First-principles data

PBEsol+U predicts that Al2ZnSe4 (space group I-42m, No. 121) has a cell volume per atom of 23.3 Å³/atom. As measured, Al2ZnSe4 (I-4) has a volume of 23.58 Å³/atom (diffraction).
DFT-PBEsol predicts that D022 Al3Nb has a computed electronic band gap of 0.00 eV. In experiments on Al3Nb (phase not stated), the band gap is 0 eV (metallic, no gap).